First-principles data

Q: What does LC-ωPBE give for hexagonal perovskite Ba5Ta4O15 (structure from r2SCAN relaxation)?
A: The calculated energy band gap is 9.90 eV.
In the lab, it shows a band gap of 3.9 eV (layered perovskite type, powder).

Task: estimate the DFT-HSE06 result for β-GeS2 (space group P21/c) (remark: it relaxed far from the starting structure).
Answer: calculated energy band gap 3.52 eV
In experiments on GeS2 (phase not stated), the band gap is 3.4 eV.

Task: estimate the DFT-HSE06 result for NiCO3 (space group R-3c, no. 167).
Answer: calculated energy band gap 5.36 eV

Q: What does LC-ωPBE give for monoclinic Sm2O3 (structure from r2SCAN relaxation) (remark: 4f levels left out)?
A: The calculated energy band gap is 10.72 eV.
When Sm2O3 (B-form, C2/m) is measured, the optical gap is 5.04 eV (film, 298 K, UV absorption edge).

Task: estimate the LAK result for the rubidium terbium selenide RbTbSe2 (space group R-3m, no. 166) (remark: 4f levels left out).
Answer: calculated energy band gap 2.51 eV

Task: estimate the HSEsol result for Bi7O5F11 (space group C2).
Answer: calculated energy band gap 5.29 eV
In the lab, it shows a band gap of 4.05 eV (UV-vis diffuse reflectance).

Task: estimate the rVV10 result for Tl2TeBr6 (space group P4/mnc, no. 128).
Answer: calculated energy band gap 1.84 eV
Experiment gives Tl2TeBr6 (P4/mnc) an optical gap of 2.06 eV (optical).

Task: estimate the r2SCAN0 result for BaGa2Si2O8 (space group C2/c, no. 15).
Answer: calculated energy band gap 7.18 eV

Q: What does G₀W₀@r2SCAN give for vacancy-ordered double perovskite Cs2SnBr6 (using the r2SCAN-rVV10 relaxed structure)?
A: The calculated energy band gap is 3.65 eV.

Task: estimate the HSE06+D3 result for CrF2 (space group P21/c) (remark: D3 may have made this false).
Answer: calculated energy band gap 3.88 eV

Task: estimate the PBE0 result for the cesium bismuth selenide CsBi3Se5 (space group Pnma, no. 62) (using the r2SCAN-rVV10 relaxed structure).
Answer: calculated energy band gap 2.04 eV

Q: What does PBE+D3 give for monoclinic MgWO4?
A: The calculated energy band gap is 3.35 eV.
Experiment gives it an optical gap of 4.17 eV (at an unstated temperature, by ultraviolet–visible spectroscopy, on a sample made by solid-state reaction).

Q: What does HSEsol give for zircon-type YCrO4?
A: The calculated energy band gap is 2.18 eV.

Task: estimate the r2SCANh result for rock-salt NaI.
Answer: calculated energy band gap 4.99 eV
When it is measured, the band gap is 5.9 eV (at an uncertain temperature).

Q: What does HSEsol give for cotunnite-type ThS2?
A: The calculated energy band gap is 1.54 eV.

Task: estimate the DFT-r2SCAN result for K2O2 (space group Cmce).
Answer: calculated energy band gap 2.92 eV

Task: estimate the HSE06 with spin-orbit coupling result for sphalerite ZnSe (structure from r2SCAN relaxation).
Answer: calculated energy band gap 2.28 eV
Experimentally, it has a band gap of 2.8 eV (bulk).

Task: estimate the G₀W₀@PBE result for rock-salt PbSe (space group Fm-3m) (on the r2SCAN+rVV10 structure).
Answer: calculated energy band gap 0.73 eV
Measurements on it find a band gap of 0.26 eV (NaCl type, at L).

Task: estimate the G₀W₀@r2SCAN result for vacancy-ordered double perovskite Rb2SnBr6 (space group Fm-3m, no. 225) (using the r2SCAN-rVV10 relaxed structure).
Answer: calculated energy band gap 3.51 eV

Task: estimate the SCAN result for the strontium oxide SrO2 (space group I4/mmm, no. 139).
Answer: calculated energy band gap 3.53 eV

Task: estimate the PBEsol+DMFT at 600 K, paramagnetic result for MnI2 (space group P-3m1) (on the r2SCAN+U+rVV10 structure).
Answer: calculated energy band gap 4.20 eV
Measurements on MnI2 (P-3m1) find a band gap of 4.4 eV (film, 1 layer, scanning tunnelling microscopy and spectroscopy).

Task: estimate the DD-r2SCANH with spin-orbit coupling result for the sodium cadmium tin sulfide Na2CdSnS4 (space group C2, no. 5) (using the r2SCAN-rVV10 relaxed structure).
Answer: calculated energy band gap 3.83 eV

Task: estimate the DD-RSH-CAM with spin-orbit coupling result for NaBaP3O9 (space group P212121, no. 19) (structure from r2SCAN relaxation).
Answer: calculated energy band gap 10.43 eV

Task: estimate the B3LYP result for the chromium phosphide CrP4 (space group C2/c, no. 15).
Answer: calculated energy band gap 1.39 eV